Calculated properties

DFT (PBEsol) run on Ni₂Zr₂Si₃ (space group Cmcm), compare: mixture finished: volume calculated with the PBEsol functional = 14.44 Å3/atom, formation energy calculated with the PBEsol functional = -0.895 eV/atom
DFT (PBEsol) run on monocalcium aluminate (space group P2₁/m), compare: mixture finished: volume calculated with the PBEsol functional = 10.32 Å3/atom, formation energy calculated with the PBEsol functional = -3.123 eV/atom; vs measured: CaAl2O4 (P21/c): volume = 12.76 Å³/atom (diffraction); CaAl2O4 (orthorhombic): formation enthalpy = -2326 kJ/mol
DFT (PBEsol) run on TaGe (space group P213), compare: mixture finished: volume calculated with the PBEsol functional = 16.42 Å3/atom, formation energy calculated with the PBEsol functional = -0.373 eV/atom
DFT (PBEsol) run on ZnLaC (space group C2/m), compare: mixture finished: volume calculated with the PBEsol functional = 19.40 Å3/atom, formation energy calculated with the PBEsol functional = -0.218 eV/atom, largest magnetic moment on any atom in GGA-PBEsol = 0.00 Bohr magnetons
DFT (PBEsol) run on Sc₅Se₆ (space group C2/m), compare: mixture finished: volume calculated with the PBEsol functional = 20.90 Å3/atom, formation energy calculated with the PBEsol functional = -1.770 eV/atom
DFT (PBEsol) run on AlCuFe (space group P4/nmm), compare: mixture finished: volume calculated with the PBEsol functional = 11.93 Å3/atom, formation energy calculated with the PBEsol functional = -0.213 eV/atom, largest magnetic moment on any atom in GGA-PBEsol = 1.92 Bohr magnetons
DFT (PBEsol) run on MnHfSb₂ (space group P3̄m1), compare: elements finished: volume calculated with the PBEsol functional = 21.37 Å3/atom, formation energy calculated with the PBEsol functional = -0.226 eV/atom, largest magnetic moment on any atom in GGA-PBEsol = 3.07 Bohr magnetons
DFT (PBEsol) run on Ru₂TaMg (space group Fm3̄m), compare: structure finished: volume calculated with the PBEsol functional = 14.84 Å3/atom, formation energy calculated with the PBEsol functional = -0.293 eV/atom
DFT (PBEsol) run on HfTa2N (space group P4/nmm), compare: mixture finished: volume calculated with the PBEsol functional = 14.82 Å3/atom, formation energy calculated with the PBEsol functional = -0.900 eV/atom
DFT (PBEsol) run on NbNi6Te2 (space group I4mm), compare: mixture finished: volume calculated with the PBEsol functional = 14.49 Å3/atom, formation energy calculated with the PBEsol functional = -0.233 eV/atom
DFT (PBEsol) run on LaCuGe2 (space group Cmcm), compare: elements finished: volume calculated with the PBEsol functional = 19.48 Å3/atom, formation energy calculated with the PBEsol functional = -0.677 eV/atom
DFT (PBEsol) run on In₄Ir₄Ba₃ (space group I4̄3m), compare: mixture finished: volume calculated with the PBEsol functional = 25.27 Å3/atom, formation energy calculated with the PBEsol functional = -0.309 eV/atom